First-principles data

Calculations on orthorhombic HfCe₂O₆ (Immm) (ε_[100] = +1%, uniaxial) with PBEsol yield a volume per atom of 12.3 Å^3/atom.
With PBEsol, we obtain for TaOTe (Pmn21) a volume per atom of 17.6 Å^3/atom.
With PET-OMat-S (machine-learned potential), we obtain for orthorhombic CeBaNCl₃ (Ima2) (biaxially strained by +1.2% in the (001) plane) a volume per atom of 26.7 Å^3/atom.
Calculations on monoclinic WTaSe₄ (P2/m) with LDA yield a volume per atom of 20.0 Å^3/atom.
Calculations on GdPr2Ni6Zn9 (P6/mmm) with PBE+U yield a volume per atom of 16.2 Å^3/atom.
With PET-OMat-S (machine-learned potential), we obtain for monoclinic Al₂YInN₄ (Pm) a volume per atom of 13.4 Å^3/atom.
Calculations on monoclinic CuYSe₂ (P2₁/c) with PET-OMat-S+D3(BJ) (machine-learned potential) yield a volume per atom of 20.2 Å^3/atom.
With PET-OMAD-S (machine-learned potential), we obtain for fcc Ca (at a pressure of 4 GPa) a volume per atom of 33.9 Å^3/atom. Experimentally, Ca (Fm-3m) at ambient pressure has a volume of 43.63 Å³/atom (299 K, diffraction).
Calculations on hexagonal Sn₂Mo (P6₂22) with r2SCAN yield a volume per atom of 19.5 Å^3/atom.
Calculations on cubic TiBaO₃ (Pm-3m) with AM05 yield a volume per atom of 12.6 Å^3/atom. In the lab, TiBaO3 (Pm-3m) shows a volume of 12.87 Å³/atom (diffraction).
With PBE, we obtain for cubic GeTiO₃ (Pm-3m) a volume per atom of 11.7 Å^3/atom.
With PET-OMat-S (machine-learned potential), we obtain for monoclinic IrRu₂HfO₈ (C2/m) a volume per atom of 11.3 Å^3/atom.
Calculations on ScGe2SbTe5 (P3m1) (+1% biaxial strain in the (0001) plane) with rev-vdW-DF2 yield a volume per atom of 29.5 Å^3/atom.
With PBEsol, we obtain for 2H delafossite InAgO₂ a volume per atom of 14.7 Å^3/atom. When InAgO2 (R-3m) is measured, the volume is 14.63 Å³/atom (diffraction).
Calculations on monoclinic AlGaAs₂ (Cm) (ordered Cm structure) with GFN1-xTB (tight binding) yield a volume per atom of 22.8 Å^3/atom.
With CHGNet 0.3.0 (machine-learned potential), we obtain for HFeS2 (Cmcm) a volume per atom of 13.9 Å^3/atom.
With CHGNet 0.3.0+D3(BJ) (machine-learned potential), we obtain for monoclinic CrF₂ (P2₁/c) a volume per atom of 13.0 Å^3/atom. As measured, it has a volume of 12.96 Å³/atom (diffraction).
Calculations on orthorhombic Ga₂ZnTe₄ (Aem2) with PBE yield a volume per atom of 31.5 Å^3/atom.
Calculations on cubic ZrI₄ (P-43m) (biaxially strained by +1% in the (001) plane) with CHGNet 0.3.0+D3(BJ) (machine-learned potential) yield a volume per atom of 45.4 Å^3/atom.
With PBEsol, we obtain for tetragonal ScCsRb₂F₆ (I4/m) a volume per atom of 20.2 Å^3/atom.
With AM05, we obtain for orthorhombic CuPd₃ (Pmmm) a volume per atom of 13.8 Å^3/atom.
Calculations on Si4C3Ge (Pmm2) (at 4 GPa) with rev-vdW-DF2 yield a volume per atom of 13.1 Å^3/atom.
Calculations on monoclinic Bi₂Al₂Li₃ (C2/m) with PBEsol yield a volume per atom of 22.7 Å^3/atom.
With PBEsol, we obtain for orthorhombic PdPtGeSi (Pmc2₁) a volume per atom of 15.4 Å^3/atom.